HSE06 run on AlMo₂Nb₂C₃ (space group P6₃/mmc) finished: K_0 = 248 GPa
HSE06 run on SrLaPt2As2 (space group P-3m1), (11-20) surface, 8.6 Å film finished: electron work function = 4.11 eV
PET-MAD-S 1.6 (machine-learned potential) run on GaRh₃ (space group I4/mmm) finished: cell volume per atom = 13.7 Å3/atom
MS2 run on Al₄CuRu (space group P4/mmm), neutral copper vacancy, (001) biaxial strain ε = +0.75%, 24-atom cell, relative to the pure elements (remark: doubtful: it includes the strain energy of another functional's geometry) finished: E_f = 0.89 eV
HISS run on AuMoV₂(1 1 0) slab (space group P4/mmm), film thickness 8.8 Å (remark: doubtful: it includes the strain energy of another functional's geometry) finished: surface formation energy = 2.09 J m⁻²
r2SCAN run on D022 Pd₃Nb, silver substituting for palladium (site 1 of 2), sublattice concentration 1/27 finished: N(E) within ~0.4 eV of E_F = 0.485 states/eV per atom
HSE06 run on Sr2Au3Ga (space group Pmm2), Al substituting for Ga, 1 in 4 finished: ΔE_sub = 0.14 eV
PBEsol run on CoRuZrSc (space group F4̄3m) finished: lowest zone-center optical phonon frequency (negative if imaginary) = 176.1 cm-1
MACE-MPA-0 (machine-learned potential) run on Mo₆Nb(101̄0) slab (space group R3̄), film thickness 6.8 Å finished: surface formation energy = 2.96 J m⁻²
PET-MAD-S 1.6 (machine-learned potential) run on wurtzite gallium nitride finished: cell volume per atom = 11.4 Å3/atom [experiment: volume 11.52 Å³/atom (diffraction)]
HSE12s run on MoCu₂Se₄ (space group I4̄2m), two-dimensional (2D) nanosheet, 4L finished: ionization potential = 5.97 eV
vdW-DF3-opt1 run on Ni₂Nb(1 1 0) slab (space group Cmcm), film thickness 7.7 Å finished: N(E) within ~0.2 eV of E_F = 0.694 states/eV per atom
MACE-MPA-0 (machine-learned potential) run on Hf5Se7Te3 (space group P3m1), Nb substituting for Hf (site 5 of 5), 1 in 15 (remark: doubtful: it includes the strain energy of another functional's geometry) finished: ΔE_sub = 1.57 eV
HSE03 run on TiZr₂C₃ (space group I4/mmm), vanadium substituting for titanium, sublattice concentration 1/5 finished: N(E) within ~0.4 eV of E_F = 0.145 states/eV per atom
PBEsol run on PbSrBa₂Se₄ (space group P2/m), neutral selenium vacancy (next to 3 Ba, 1 Pb and 2 Sr), 32-atom supercell, referenced to the pure elements finished: E_f = 4.03 eV
HSE12 run on SnAgPd₄, slab model of the (100) surface, ~8 Å thick, indexed on the ordered crystal's axes, outermost Pd replaced by Cu (remark: doubtful) finished: N(E) within ~0.2 eV of E_F = 0.264 states/eV per atom